Calculations on Y6TaO12 (R-3) with LDA (remark: doubtful: it includes the strain energy of another functional's geometry) yield a ΔH_f of -3.76 eV/atom.
With LDA, we obtain for Sc3Pd2Al2Ga2 (Pm) (remark: doubtful: it includes the strain energy of another functional's geometry) a ΔH_f of -0.83 eV/atom.
With r2SCAN, we obtain for BaSrCaTaO6 (Cm) a ΔH_f of -3.07 eV/atom.
Calculations on InAl4P2Sb3 (Cm) with PET-MAD-S 1.6+D3(BJ) (machine-learned potential) yield a ΔH_f of -0.34 eV/atom.
With r2SCAN-L, we obtain for Pd2PTe3 (P-3m1) (remark: doubtful: it includes the strain energy of another functional's geometry) a ΔH_f of -0.16 eV/atom.
With PBEsol, we obtain for the Sc-Pd-Zn-In compound ScPd4ZnIn2 (Immm) a ΔH_f of -0.68 eV/atom.
Calculations on CoCu2Al (C2/m) with HSE06 (remark: doubtful: it includes the strain energy of another functional's geometry) yield a ΔH_f of -0.15 eV/atom.
Calculations on the Ta-Nb-Co compound TaNb5Co7 (R3m) with BLYP (remark: doubtful: it includes the strain energy of another functional's geometry) yield a ΔH_f of -0.14 eV/atom.
With LDA, we obtain for the calcium vanadium chromium boride CaVCrB6 (Imm2) (remark: doubtful: it includes the strain energy of another functional's geometry) a ΔH_f of -0.56 eV/atom.
With BEEF-vdW, we obtain for Zn4Hg4SeSTe6 (Cm) a ΔH_f of -0.27 eV/atom.
With MS0, we obtain for the francium thallium bromide Fr4TlBr5 (I4) (remark: doubtful: it includes the strain energy of another functional's geometry) a ΔH_f of -1.72 eV/atom.
With PET-OMAD-S (machine-learned potential), we obtain for SiSe2 (P2_1/c) (remark: doubtful: it includes the strain energy of another functional's geometry) a ΔH_f of -0.41 eV/atom. Measurements on SiSe2 (Ibam) find a formation enthalpy of -180 kJ/mol (298 K, thermochemical tables).
With SOGGA11, we obtain for HfTiZnN (Cmcm) a ΔH_f of -1.10 eV/atom.
With SOGGA, we obtain for the potassium sodium thallium oxide KNaTl2O2 (Cm) (remark: doubtful: it includes the strain energy of another functional's geometry) a ΔH_f of -0.92 eV/atom.
Calculations on Cd3HgS3Te (Pmm2) with PET-MAD-S 1.6 (machine-learned potential) yield a ΔH_f of -0.62 eV/atom.
With optPBE-vdW, we obtain for the Ba-Ca-Zn-Sn compound BaCaZn2Sn2 (P-3m1) (remark: doubtful: it includes the strain energy of another functional's geometry) a ΔH_f of -0.55 eV/atom.
With HSE06+D3(BJ), we obtain for ZrPt2Se4Te2 (Cm) (remark: doubtful: it includes the strain energy of another functional's geometry) a ΔH_f of -0.71 eV/atom.
With LDA, we obtain for Sc3Ir2Cu (Cmmm) (remark: doubtful: it includes the strain energy of another functional's geometry) a ΔH_f of -0.80 eV/atom.
Calculations on Sr2Rh3Sb4 (Fmmm) with r2SCAN+SOC (remark: doubtful: it includes the strain energy of another functional's geometry) yield a ΔH_f of -0.69 eV/atom.
Calculations on the zirconium tantalum niobium nitride Zr2TaNb3N2 (Imma) with PBEsol yield a ΔH_f of -0.93 eV/atom.
Calculations on the calcium zinc germanide Ca2Zn3Ge (Pmc2_1) with r2SCAN yield a ΔH_f of -0.45 eV/atom.
With PBEsol, we obtain for Co3Rh2PtNi2 (Cm) a ΔH_f of 0.03 eV/atom.
With LDA, we obtain for the hafnium zinc carbide Hf2ZnC (P6_3/mmc) (remark: doubtful: it includes the strain energy of another functional's geometry) a ΔH_f of -0.55 eV/atom.
With r2SCAN, we obtain for LaOBr (P4/nmm) a ΔH_f of -3.40 eV/atom.
Calculations on the titanium nickel silicide TiNiSi2 (P4/nmm) with LDA (remark: doubtful: it includes the strain energy of another functional's geometry) yield a ΔH_f of -0.68 eV/atom.
Calculations on TiTaMo2 (Cmcm) with r2SCAN+SOC yield a ΔH_f of -0.10 eV/atom.
With MS1, we obtain for Ta2Nb2N5 (Cm) (remark: doubtful: it includes the strain energy of another functional's geometry) a ΔH_f of -1.04 eV/atom.
With MS2, we obtain for Ba2SrCu3As3 (R32) (remark: doubtful: it includes the strain energy of another functional's geometry) a ΔH_f of -0.77 eV/atom.
With r2SCAN, we obtain for Sc4N2Se3 (C2/m) a ΔH_f of -2.00 eV/atom.
With r2SCAN, we obtain for NaLi2AcP2 (P-3m1) a ΔH_f of -1.07 eV/atom.
Calculations on the hafnium titanium tantalum germanide HfTiTa2Ge2 (I4mm) with PBEsol yield a ΔH_f of -0.56 eV/atom.
Calculations on the Zr-Cu-Ga compound ZrCuGa (Pnma) with LDA (remark: doubtful: it includes the strain energy of another functional's geometry) yield a ΔH_f of -0.51 eV/atom.